DFT results

1. AlBrI2 in Cm: r2SCAN+D3(BJ) lowest optical phonon frequency at Γ (imaginary shown as negative) 37.04 1/cm
2. ordered RhCo2Al0.5Ga2.5 in I4/mmm: DFT (r2SCAN) near-Fermi-level density of states (DOS, window half-width ≈ 0.4 eV) 0.358 states/eV per atom, spin polarisation near the Fermi level 21.68 %, largest local magnetic moment (spin contribution) 0.693 μ_B
3. BiO6SbSr2 in R-3: LDA (VWN) conduction-band effective mass 0.48 m0
4. α-O, at 4.5 GPa: MN15-L calculated energy gap 1.88 eV
5. Mo2N in R-3m, at 4 GPa: hybrid DFT (HSE06) near-Fermi-level density of states (DOS, window half-width ≈ 0.2 eV) 0.384 states/eV per atom, Fermi-surface average of v_F 5.037 10⁵ m/s
6. Cu5GeIn in P4/mmm: DFT (PBEsol) volume per atom 14.0 Å3/atom
7. CuNb2Sb3 in P-4m2: DFT (r2SCAN) lowest optical phonon frequency at Γ (imaginary shown as negative) 90.42 1/cm
8. Al5InP6 in C222: DFT (PBEsol) directional harmonic mean hole mass ⟨1/m_h*⟩⁻¹ 0.365 m0, G_VRH 42.97 GPa, VRH Young's modulus 110.0 GPa, ν_VRH 0.280, estimated Vickers hardness (empirical correlation) 6.488 GPa
9. Ra2ZnWO6 in Fm-3m: DFT (PBEsol) formation enthalpy -2.48 eV/atom
10. GeO4Zr in I41/a, -1.5% biaxial strain in the (001) plane: rigid-ion Morse (force field) volume per atom 10.3 Å3/atom; vs measured: unstrained GeO4Zr (I41/a): volume 10.41 Å³/atom (diffraction)
11. H2IK in P21/m: rVV10 volume per atom 27.0 Å3/atom
12. As2BeCs4 in R-3m: DFT (PBEsol) calculated energy gap 0.94 eV
13. Au4TiZn3 in P4/mmm: PET-OMAD-S (machine-learned potential) bulk modulus K 134 GPa
14. Al2Se4Zn in I-4: DFT (PBEsol) volume per atom 23.6 Å3/atom; vs measured: volume 23.58 Å³/atom (diffraction)
15. MoIr in P4/mmm: PBEsol+SOC lowest optical phonon frequency at Γ (imaginary shown as negative) 143.4 1/cm
16. ScNi4Cu in F-43m, at 2 GPa: DFT (PBEsol) volume per atom 12.0 Å3/atom
17. Ga6HfSc in P4/mmm: DFT (LDA) volume per atom 16.0 Å3/atom
18. CuAl2Se4 in P-42m: PET-OMAD-S (machine-learned potential) G_VRH 5.95 GPa, VRH Young's modulus 17.10 GPa, second-order elastic constant C11 60.30 GPa, second-order elastic constant C12 45.74 GPa, second-order elastic constant C13 33.76 GPa, second-order elastic constant C33 60.43 GPa
19. chalcopyrite MgN2Si in I-42d, +3% uniaxial strain along [110]: DFT (r2SCAN) strain averaged over the two transverse directions -1.129 %
20. Al3P4Zn5 in Cm: DFT (PBEsol) average nearest-neighbor distance around Al (CN = 6) 2.703 angstrom, average nearest-neighbor distance around Zn (CN = 6) 2.626 angstrom
21. Ba6S6Se2Zr in Fm-3m: DFT (PBEsol) bulk modulus K 43 GPa
22. Au2Cu3Sn in C2/m, -3% biaxial strain in the (010) plane: DFT (r2SCAN) (remark: without LO-TO splitting) maximum zone-center phonon frequency (no LO-TO splitting) 188 1/cm
23. D022 NbPd3 in I4/mmm: DFT (r2SCAN) lowest optical phonon frequency at Γ (imaginary shown as negative) 147.9 1/cm
24. ZrTi4NbN6 in P3m1: DFT (PBEsol) formation enthalpy -1.78 eV/atom